{"compound": "orthorhombic CuInO", "space_group": "Cmme, #67", "method": "GGA-PBE", "length of lattice vector a [Å]": 6.038, "b [Å]": 8.358, "c-axis length [Å]": 4.461, "volumetric mass density [g/cm³]": 5.734, "average nearest-neighbor distance ⟨d_NN⟩ [Å]": 2.025}
{"compound": "hexagonal Ti2Zr", "space_group": "P6/mmm, #191", "system": "+1.5% isotropic strain within the (0001) plane", "method": "GGA-PBEsol", "length of lattice vector a [Å]": 4.724, "c-axis length [Å]": 2.944, "volumetric mass density [g/cm³]": 5.457, "average nearest-neighbor distance ⟨d_NN⟩ [Å]": 2.800, "shortest center-to-vertex distance in the Ti coordination polyhedron [Å]": 2.727, "longest Ti–neighbour distance in the first coordination sphere [Å]": 3.099}
{"compound": "orthorhombic NbO5Ta", "space_group": "Pmn21, #31", "system": "+3% isotropic strain within the (001) plane", "method": "GGA-PBEsol", "length of lattice vector a [Å]": 3.949, "b [Å]": 4.018, "c-axis length [Å]": 12.65, "volumetric mass density [g/cm³]": 5.856, "average nearest-neighbor distance ⟨d_NN⟩ [Å]": 1.879, "shortest center-to-vertex distance in the O coordination polyhedron [Å]": 1.777}
{"compound": "alpha-Si3N4", "space_group": "P31c", "system": "+0.5% biaxial strain in the (0001) plane", "method": "GGA-PBEsol", "length of lattice vector a [Å]": 7.813, "c-axis length [Å]": 5.619, "volumetric mass density [g/cm³]": 3.137, "average nearest-neighbor distance ⟨d_NN⟩ [Å]": 1.735, "shortest center-to-vertex distance in the Si coordination polyhedron [Å]": 1.729, "longest Si–neighbour distance in the first coordination sphere [Å]": 1.756, "observed": "unstrained Si3N4 (α, P31c): a = 7.75, c = 5.62 Å, density = 3.2 g/cm³ (ceramic, hot pressed)"}
{"compound": "rhombohedral PbSe2Sn", "space_group": "R-3m, #166", "method": "GGA-PBEsol", "length of lattice vector a [Å]": 4.259, "c-axis length [Å]": 20.89, "volumetric mass density [g/cm³]": 7.343, "average nearest-neighbor distance ⟨d_NN⟩ [Å]": 2.997}
{"compound": "rhombohedral CNTiV", "space_group": "R3m, #160", "system": "+2% axial strain in the [1-100] direction", "method": "GGA-PBEsol", "length of lattice vector a [Å]": 2.987, "c-axis length [Å]": 14.43, "volumetric mass density [g/cm³]": 5.647, "average nearest-neighbor distance ⟨d_NN⟩ [Å]": 2.072, "shortest center-to-vertex distance in the Ti coordination polyhedron [Å]": 2.101, "longest Ti–neighbour distance in the first coordination sphere [Å]": 2.134}
{"compound": "TiNiAl", "space_group": "Amm2", "system": "+1% uniaxial strain along [010]", "method": "LDA", "length of lattice vector a [Å]": 7.792, "b [Å]": 4.976, "c-axis length [Å]": 8.239, "volumetric mass density [g/cm³]": 5.553, "average nearest-neighbor distance ⟨d_NN⟩ [Å]": 2.448, "shortest center-to-vertex distance in the Ni coordination polyhedron [Å]": 2.336}
{"compound": "tetragonal Al2AsP", "space_group": "P-4m2, #115", "method": "GGA-PBE", "length of lattice vector a [Å]": 3.973, "c-axis length [Å]": 5.616, "volumetric mass density [g/cm³]": 2.995, "average nearest-neighbor distance ⟨d_NN⟩ [Å]": 2.418, "shortest center-to-vertex distance in the As coordination polyhedron [Å]": 2.462, "longest As–neighbour distance in the first coordination sphere [Å]": 2.462}
{"compound": "orthorhombic AuO6PSn2", "space_group": "Pmm2, #25", "method": "GGA-PBE", "remark": "doubtful", "length of lattice vector a [Å]": 4.064, "b [Å]": 8.855, "c-axis length [Å]": 3.897}
{"compound": "trigonal S3SeSn2", "space_group": "P3m1, #156", "system": "-3% isotropic strain within the (11-20) plane", "method": "PBE+D3(BJ)", "length of lattice vector a [Å]": 3.638, "c-axis length [Å]": 11.44, "volumetric mass density [g/cm³]": 5.114, "average nearest-neighbor distance ⟨d_NN⟩ [Å]": 2.570, "shortest center-to-vertex distance in the Se coordination polyhedron [Å]": 2.655, "longest Se–neighbour distance in the first coordination sphere [Å]": 2.687}
{"compound": "tetragonal F2N2TaY", "space_group": "P-4m2, #115", "method": "GGA-PBE", "length of lattice vector a [Å]": 3.670, "c-axis length [Å]": 5.579, "volumetric mass density [g/cm³]": 7.421, "average nearest-neighbor distance ⟨d_NN⟩ [Å]": 2.102}
{"compound": "trigonal AsGaIn2Sb2", "space_group": "P3m1, #156", "system": "at 6 GPa", "method": "GGA-PBE", "length of lattice vector a [Å]": 4.329, "c-axis length [Å]": 10.63, "volumetric mass density [g/cm³]": 5.947, "average nearest-neighbor distance ⟨d_NN⟩ [Å]": 2.600, "shortest center-to-vertex distance in the Ga coordination polyhedron [Å]": 2.592, "longest Ga–neighbour distance in the first coordination sphere [Å]": 2.628}
{"compound": "monoclinic LuO7ScSi2", "space_group": "C2, #5", "system": "at 2 GPa", "method": "r²SCAN", "length of lattice vector a [Å]": 6.637, "b [Å]": 8.613, "c-axis length [Å]": 4.678, "volumetric mass density [g/cm³]": 4.925, "average nearest-neighbor distance ⟨d_NN⟩ [Å]": 1.718, "shortest center-to-vertex distance in the Lu coordination polyhedron [Å]": 2.179}
{"compound": "4H-Ge", "space_group": "P63/mmc", "system": "-4.5% biaxial strain in the (0001) plane", "method": "GGA-PBE", "length of lattice vector a [Å]": 3.890, "c-axis length [Å]": 13.58, "volumetric mass density [g/cm³]": 5.422, "average nearest-neighbor distance ⟨d_NN⟩ [Å]": 2.423, "shortest center-to-vertex distance in the Ge coordination polyhedron [Å]": 2.423, "longest Ge–neighbour distance in the first coordination sphere [Å]": 2.497, "observed": "unstrained Ge (4-layer polytype, P63/mmc): a = 3.99, c = 13.107 Å (powder X-ray diffraction refinement); unstrained Ge (diamond, Fd-3m): density = 5.32 g/cm³ (298 K)"}
{"compound": "monoclinic In2SeTe", "space_group": "Cm, #8", "system": "-3.6% isotropic strain within the (001) plane", "method": "PBE+D3(BJ)", "length of lattice vector a [Å]": 20.90, "b [Å]": 4.034, "c-axis length [Å]": 9.065, "volumetric mass density [g/cm³]": 5.862, "average nearest-neighbor distance ⟨d_NN⟩ [Å]": 2.700, "shortest center-to-vertex distance in the In coordination polyhedron [Å]": 2.643}
{"compound": "tetragonal AuNa5O2S", "space_group": "P4/mmm, #123", "system": "-2.4% isotropic strain within the (001) plane", "method": "GGA-PBE", "length of lattice vector a [Å]": 4.481, "c-axis length [Å]": 8.661, "volumetric mass density [g/cm³]": 3.589, "average nearest-neighbor distance ⟨d_NN⟩ [Å]": 2.269, "shortest center-to-vertex distance in the S coordination polyhedron [Å]": 3.008, "longest S–neighbour distance in the first coordination sphere [Å]": 3.169}